HfNb3Ru2Zn2 (space group I4mm) by GGA-PBEsol → v_t (polycrystal) 2.615 km/s, Debye temperature Θ_D from the average sound velocity 346.3 K
Zn3In2Se6 (space group R3) by GGA-PBEsol (remark: doubtful) → relative permittivity ε_r (electronic contribution, averaged over directions) 8.023, directionally averaged long-wavelength refractive index 2.832
Cd2Ge (space group Fm-3m) by r²SCAN+D3(BJ) → formation enthalpy 0.1 eV per atom
CdHgSeTe (space group P-6m2) by r²SCAN+rVV10 → V/N 34 Å^3/atom
MgIrAgIn (space group F-43m) by MACE-MPA-0 (machine-learned potential) → V/N 17 Å^3/atom
gamma-Mg2GeO4, +3% uniaxial deformation along [001], cell otherwise fixed by GGA-PBEsol → ΔE vs. the undeformed cell 7.031 meV atom⁻¹, uniaxial normal stress (compression negative) 7.701 GPa
CdAl2SeTe3 (space group P1) by r²SCAN → formation enthalpy -0.7 eV per atom
Sn2Sb2Te5 (space group P-3m1) by rVV10 (remark: without LO-TO splitting) → maximum zone-center phonon frequency (no LO-TO splitting) 148 cm^-1
TlInCl3 (space group R3) by SevenNet-0 (machine-learned potential) → polycrystalline shear modulus in the Voigt-Reuss-Hill approximation 3.75 GPa, aggregate Young's modulus Y (VRH) 10.58 GPa, c11 28.96 GPa, c12 22.68 GPa, c13 16.57 GPa, c33 18.66 GPa
Ca2IrB (space group R3m) by HSE06 → electronic DOS in a window of about ±0.2 eV centered on the Fermi energy 0.509 states/eV per atom
SrCa2PbTe4 (space group P2/m) by r²SCAN → relative permittivity ε_r (electronic contribution, averaged over directions) 7.289, directionally averaged long-wavelength refractive index 2.700
Ca2MgN6C6O6 (space group R-3) by MACE-MPA-0 (machine-learned potential) → V/N 10 Å^3/atom
Sn2PbGe3Te6 (space group P1) by r²SCAN → V/N 31 Å^3/atom
LiBiW2O8 (space group I-4) by TASK → electron effective mass 1.34 m_e
KRbCl2F2 (space group Cmcm) by GGA-PBEsol → relative permittivity ε_r (electronic contribution, averaged over directions) 2.655, directionally averaged long-wavelength refractive index 1.629
CaVZnF6 (space group P312), +3.6% (0001) biaxial strain, out-of-plane dimension fixed by GGA-PBEsol → largest atomic spin magnetic moment 2.377 μB, ΔE vs. the undeformed cell 19.15 meV atom⁻¹, average in-plane normal stress (+ tensile, − compressive) 6.054 GPa
MoPt2-type VNi2, uniaxially strained by +2% along [001] by GGA-PBEsol (remark: without LO-TO splitting) → maximum zone-center phonon frequency (no LO-TO splitting) 276 cm^-1
Mg2Zn2SnGeO8 (space group C2/m) by SevenNet-l3i5 (machine-learned potential) (remark: without LO-TO splitting) → maximum zone-center phonon frequency (no LO-TO splitting) 643 cm^-1
Ga2PAs (space group P3m1) by PBEsol on HSE06 bands+SOC → in-plane (ab) hole mobility at 300 K 705.2 cm2/V·s, mobility of holes in the c direction at 300 K 212.7 cm2/V·s, mean μ_p within the strained plane at T = 300 K 705.2 cm2/V·s, μ_h,⊥ (⊥ to strained plane, T = 300 K) 212.7 cm2/V·s
BaSrSeSO8 (space group P3m1), (10-10) biaxial strain, ε = -1% by r²SCAN → V/N 18 Å^3/atom
ZnCd3P8 (space group P1) by r²SCAN → ρ 4.018 g/cc, mean NN distance 2.283 Å, lattice parameter a 5.156 Å, lattice parameter b 5.341 Å, unit cell dimension c 9.762 Å, mean interatomic distance between cadmium and its 4 nearest neighbouring atoms 2.573 Å
CaCu2Zn2 (space group I4/mmm) by r²SCAN+SOC → electronic DOS in a window of about ±0.2 eV centered on the Fermi energy 0.396 states/eV per atom
SrO2 (space group P4_2/mnm) by LDA → V/N 14 Å^3/atom [measured: SrO2 (I4/mmm): volume = 13.76 Å³/atom (diffraction)]
Pt5Pb (space group Cmmm) by GGA-PBEsol → Debye temperature Θ_D from the average sound velocity 195.0 K
MgCd2ZnTe4 (space group Pmm2) by GGA-PBEsol → formation enthalpy -0.5 eV per atom
Cs2Na2SeIBr (space group I4mm) by MACE-MPA-0 (machine-learned potential) (remark: without LO-TO splitting) → maximum zone-center phonon frequency (no LO-TO splitting) 281 cm^-1
Mo3Rh2Cu3 (space group P-4m2) by PET-OMat-S (machine-learned potential) → polycrystalline shear modulus in the Voigt-Reuss-Hill approximation 59.37 GPa, aggregate Young's modulus Y (VRH) 162.5 GPa, c11 232.9 GPa, c12 189.4 GPa, c13 188.7 GPa, c33 259.9 GPa
H2HgNCl (space group Pmma), +1% uniaxial deformation along [010], cell otherwise fixed by LDA → theoretical band gap 2.7 eV
TaRu3 (space group I4/mmm) by HSE06 → formation enthalpy -0.2 eV per atom
AlZrZn2 (space group P4/mmm) by WC → electronic DOS in a window of about ±0.2 eV centered on the Fermi energy 0.466 states/eV per atom, average v_F 5.857 10⁵ m/s
trigonal BaSi2 (space group P-3m1), -2.25% biaxial strain in the (11-20) plane by r²SCAN (remark: doubtful: two programs disagree under PBEsol) → bulk resistivity at room temperature 29 μΩ·cm
WMoO6 (space group R3m) by r²SCAN (remark: without LO-TO splitting) → maximum zone-center phonon frequency (no LO-TO splitting) 1061 cm^-1